Calculated properties

When face-centered cubic Al is calculated with DFT-PBE, the density of states at the Fermi energy is 0.423 states/eV per atom.
We ran DFT-PBE on Sn3GeSi2N8 (C2, monoclinic) (under uniaxial strain of +0.8% in the [010] direction) and found that its electron effective mass is 0.19 m_0.
When Sn2CGe (Pmm2, orthorhombic) is calculated with DFT-PBEsol, the DOS near EF (about ±0.2 eV) is 0.317 states/eV per atom and the ⟨vF⟩ is 7.417 10⁵ m/s.
We ran DFT-PBEsol on perovskite BaZrS3 and found that its calculated lowest direct band-gap energy E_dir is 0.912 eV. Measurements on it find a band gap of 1.81 eV (distorted perovskite, ceramic, 300 K, photoluminescence).
When InGaS2 (R3m) is calculated with PBE+D3, the volume per atom is 24.2 Å³/atom.
When the hafnium niobium titanium oxide HfNb2TiO8 (Cmm2, orthorhombic) is calculated with DFT-PBEsol, the unit-cell parameter a is 6.731 Å, the lattice constant b is 6.736 Å, the unit cell dimension c is 6.126 Å, the D_calc is 6.458 g/cc, the average nearest-neighbour interatomic distance is 2.013 Å and the d_min(Nb–first shell) is 1.991 Å.
We ran DFT-PBE on the calcium iron cobalt antimonide CaFeCoSb2 (I-4m2, tetragonal) (remark: not the ground state) and found that its net magnetization is 0.36 Bohr magnetons per atom.
When HfSiC2 (P63mc) is calculated with DFT-PBE, the formation energy is -0.08 eV per atom.